formula & space group & case & method & computed E_gap [eV] & lab value \\
\hline
HgZn4S2Te3 & R3m & - & HISS & 0.6 & - \\
Y3Se2SF3 & R32 & - & HSE06 & 2.5 & - \\
B2 RuAl & - & +0.5% biaxial strain in the (110) plane & r2SCAN & 0.0 & unstrained RuAl (Pm-3m): band gap = 0 eV (metallic, no gap) \\
BaMg7O8 & P-6m2 & - & B1WC & 3.1 & - \\